First-principles data

As2 In1 Te1 (P4/mmm) / r2SCAN+rVV10 / formation energy per atom 0.00 eV/atom
Ge2 S1 Se1 (P2₁/m) / HSE06 with spin-orbit coupling / calculated bandgap 1.11 eV [lab value: Ge2 S1 Se1 (alloy, Pnma): band gap = 1.28 eV (optical absorption)]
monoclinic GaAlO₃ (C2/m) / HSE06 hybrid DFT / calculated smallest valence-to-conduction band separation at the same k-point 5.55 eV [lab value: GaAlO3 (alloy, R-3c): band gap = 6.45 eV (film, XPS energy-loss onset)]
Cu2 Si1 Te3 (Cc), gap: own, wavelength: 589, thickness: 500 / r2SCAN meta-GGA / calculated offset of the absorption edge above E_g 0.14 eV / calculated E_P at the smallest direct gap 2.50 eV / refractive index at 589 nm 3.29 / birefringence value (Δn) at λ = 589 nm 0.696
Ba3In2P4 (C2/c), (201) surface / r2SCAN meta-GGA / surface energy σ 0.55 J m-2
Zr4TaN4 (I4/m) / r2SCAN+rVV10, for the best-conducting or the mean polarisation (remark: above a zero of ε1 at 0.48 eV that is too damped to count) / ħω_p of the lowest plasmon (most conductive polarisation or polarisation average) 15.53 eV
Ag3 P2 Rb3 (R-3m) / r2SCAN+rVV10 / bulk modulus B_0 28 GPa
Hf1 Ni1 Zr2 (Cmcm) / r2SCAN meta-GGA / bulk modulus B_0 112 GPa
Ag2MgSiTe4 (I-42m) / r2SCAN+rVV10 / shear elastic modulus 14 GPa / Young's modulus 37 GPa
Ta2Te2Se (P21/m) / r2SCAN meta-GGA / atomic volume 23.3 A^3/atom
2H-silicon / HSE06 hybrid DFT / calculated bandgap 0.96 eV [lab value: band gap = 1.2 eV (4-layer polytype, optical transmission)]
Cl1 Cr1 Cu6 O8 (Fm-3m) / r2SCAN+U / bulk modulus B_0 169 GPa
CoSb(PO4)2 (P-1) / r2SCAN+U+rVV10 / ρ 4.24 g cm⁻³ / energy above the convex hull of competing phases 58 meV/atom
N1 Sc2 Zn1 (P6₃/mmc) / GGA-PBEsol / atomic volume 15.4 A^3/atom
two-layer pseudowollastonite (CaSiO3) (C2/c), temperature: 300 / Boltzmann equation in PET-MAD, on a structure that the potential relaxed and DFT didn't / relative coherence contribution to the lattice thermal conductivity at room temperature (BTE, machine-learned potential) 46.79 % / relative contribution of four-phonon processes to the scattering of heat-carrying modes at room temperature, from the Boltzmann transport equation with a machine-learned potential 12.4 % / phonon MFP at 50% of cumulative κ_L at room temperature from the Boltzmann transport equation with an MLIP 6.6 nm / a-axis lattice thermal conductivity at room temperature (BTE, machine-learned potential) 1.50 W/m·K / MLIP-based phonon thermal conductivity in the b direction at room temperature from Boltzmann transport theory 1.40 W/m·K / c-axis lattice thermal conductivity at room temperature from the Boltzmann transport equation with a machine-learned potential 1.66 W/m·K [lab value: CaSiO3 (wollastonite, P-1): thermal conductivity = 4.03 W/(m K) (polycrystal, 298 K), thermal conductivity = 4.03 W/(m K) (polycrystal, 298 K, average over crystal orientations)]
S3 Sc4 (Cmmm) / phonons alone in r2SCAN, at 300 K / electron MFP at room temperature from r²SCAN 5.2 nm